Computed values

When MoSnS4 in Cmmm, orthorhombic (at a pressure of 1 GPa) is calculated with DFT (PBE), the D(E) averaged from about 0.2 eV below to about 0.2 eV above EF is 0.574 states/eV per atom.
We ran DFT (PBEsol) on LaYHf2O7 in Imma, orthorhombic ((100) plane strained biaxially by +1%) and found that its cell volume per atom is 13.5 Å^3/atom.
When Cd2V2O7 in C2/m, monoclinic is calculated with DFT (PBE), the θD^el is 330.2 K.
When Ni2Cu3 in C2/m, monoclinic ((001) plane strained biaxially by -1.5%) is calculated with DFT-LDA, the E_strain is 4.936 meV/atom and the mean in-plane stress (negative in compression) is -4.962 GPa.
We ran DFT (r2SCAN) on a sheet of Hf2S3Se (+3% uniaxial strain in its plane, at right angles to a shortest lattice vector) and found that its CBM depth below vacuum is 4.95 eV.
We ran PBE+D3(BJ) on MoWS4 in P-6m2, hexagonal ((0001) plane strained biaxially by -0.5%) and found that its cell volume per atom is 17.2 Å^3/atom.
When NiAgCu2In2 in P-6m2, hexagonal (at a pressure of 1.5 GPa) is calculated with DFT (PBE), the lattice parameter along the a axis is 4.512 Å, the unit-cell parameter c is 5.463 Å, the ρ_calc is 9.020 g/cm^3, the mean NN distance is 2.602 Å, the minimum distance from Cu to its nearest neighbors is 2.596 Å and the largest Cu–ligand distance in the first coordination shell is 2.974 Å.
We ran DFT (PBEsol) on L10 FePt (+1.5% biaxial strain in (001), no Poisson relaxation) and found that its D(E) averaged from about 0.2 eV below to about 0.2 eV above EF is 0.683 states/eV per atom, its mean Fermi velocity ⟨vF⟩ is 4.922 10⁵ m/s, its spin polarization near EF is -40.63 %, its maximum atom-resolved spin moment is 2.917 μ_B, its E_strain is 9.367 meV/atom and its mean in-plane stress (negative in compression) is 7.187 GPa. Experimentally, FePt (P4/mmm) has an ordered moment of 2.8 μB (for Fe, by neutron diffraction, on a bulk sample).